First-principles data

At the PET-OMat-S (machine-learned potential) level, Sc3In2Al2N7 (R-3m) (+2% biaxial strain in the (0001) plane, other dimensions held) shows a lowest optical phonon frequency at Γ (imaginary shown as negative) of 67.36 1/cm.

According to DFT-PBEsol, La3YIn4O12 (Pm, monoclinic) has a V/N of 13.6 Å³/atom.

At the rSCAN level, LaPt2Al (R-3m) (remark: doubtful: it includes the strain energy of another functional's geometry) shows an enthalpy of formation of -1.21 eV/atom.

At the DFT (r2SCAN) level, Ti6SeO5 (P-62m) (-2% biaxial strain in the (10-10) plane) shows a lattice strain perpendicular to the (10-10) planes of 1.435 %.

At the SevenNet-l3i5+D3(BJ) (machine-learned potential) level, Rb2SrOsO6 (Fm-3m, cubic) shows an enthalpy of formation of -1.70 eV/atom.

At the hybrid DFT (HSE06) level, AgMg2GaO4 (I-42m, tetragonal) shows a calculated minimum direct band gap of 2.919 eV.

According to DFT (r2SCAN), Pt5Pd (Cmmm, orthorhombic) (remark: without LO-TO splitting) has an ω_max(Γ) of 199 1/cm.

At the DFT-PBEsol level, Li2BaZrO4 (I-42m, tetragonal) shows an ε(0) of 11.3.

At the MS0 level, La2AlSi (Amm2, orthorhombic) shows a V/N of 27.3 Å³/atom.

At the DFT (LDA) level, Cd3ZnTe4 (Pm, monoclinic) shows an enthalpy of formation of -0.26 eV/atom.

At the BEEF-vdW level, TaNbMo8 (Cmmm) shows a near-Fermi-level density of states (DOS, window half-width ≈ 0.2 eV) of 0.506 states/eV per atom.

At the DFT-PBEsol level, CaReF6 (R-3) (+2% biaxial strain in the (11-20) plane) (remark: without LO-TO splitting) shows an ω_max(Γ) of 651 1/cm.

According to DFT (LDA), GaPOS3 (P1) (remark: doubtful: it includes the strain energy of another functional's geometry) has an enthalpy of formation of -0.94 eV/atom.

According to r2SCAN+rVV10, Nb2PtNi (I4/mmm, tetragonal) has a V/N of 15.0 Å³/atom.

At the PET-MAD-S 1.6 (machine-learned potential) level, Sr2In2Al2Te5Se3 (P1, triclinic) shows a V/N of 33.1 Å³/atom.

According to PET-OMat-S (machine-learned potential), Ni2AuIn (P4/mmm, tetragonal) has a bulk modulus B_0 of 143 GPa.

According to HSEsol, Sr2IrPtIn4 (Amm2, orthorhombic) (same cell size and shape as Sr2CoIrIn4) has a near-Fermi-level density of states (DOS, window half-width ≈ 0.2 eV) of 0.371 states/eV per atom.

According to DFT-PBEsol, Li2ThGeSe2S2 (P2/m, monoclinic) has an enthalpy of formation of -1.20 eV/atom.

In experiments on ZnTe (P63mc), a = 4.31, c = 7.09 Å (wurtzite, 298 K). In experiments on ZnTe (sphalerite type, F-43m), the density is 5.641 g/cm³ (298 K, X-ray diffraction). According to DFT-PBEsol, wurtzite ZnTe (P63mc, hexagonal) has an a-axis length of 4.280 Å, a cell parameter along the c axis of 7.046 Å, a mass per unit volume of 5.734 g/cm³, an average nearest-neighbour interatomic distance of 2.627 Å and a mean bond length at the Zn site for 4-fold coordination of 2.628 Å.

According to DFT (r2SCAN), HfSc3Co2 (Fmm2) has a V/N of 18.3 Å³/atom.

At the TM level, B2 MnPd (Pm-3m, cubic) (remark: not the ground state) shows a net spin moment of 2.21 Bohr magnetons per atom.

According to DFT (r2SCAN), ScIn3AlN5 (R3m, rhombohedral) has a harmonic mean of the directional hole effective masses of 0.533 m_e.

According to GAM, Li3PO4 (I-42m) has a bulk modulus B_0 of 70 GPa.

At the MN15-L level, InAl3N4 (Amm2, orthorhombic) shows a calculated energy gap of 2.34 eV.

According to DFT (r2SCAN), CaLiIn5 (P4/mmm, tetragonal) has an enthalpy of formation of -0.31 eV/atom.

At the DFT (r2SCAN) level, Sc4S (R-3m, rhombohedral) shows a V/N of 22.8 Å³/atom.

At the hybrid DFT (HSE06) level, Na2CaZnF6 (Fm-3m) shows an electron effective mass of 0.57 m_e.

At the DFT-PBEsol level, NaAlVO4 (I-4) shows a bulk modulus B_0 of 43 GPa.

Experiment gives Sr2InTaO6 (Fm-3m) a volume of 13.84 Å³/atom (diffraction). At the hybrid DFT (HSE06) level, Sr2InTaO6 (Fm-3m, cubic) shows a V/N of 13.6 Å³/atom.

At the PET-OMAD-S (machine-learned potential) level, Al5P2As3 (I-4m2) (remark: without LO-TO splitting) shows an ω_max(Γ) of 442 1/cm.

According to DFT (r2SCAN), KBiHf2O6 (P4mm, tetragonal) (remark: doubtful; without LO-TO splitting) has an ω_max(Γ) of 794 1/cm.

According to HLE17, ScInAl2N4 (P-4m2, tetragonal) (5 GPa) has a calculated energy gap of 2.53 eV.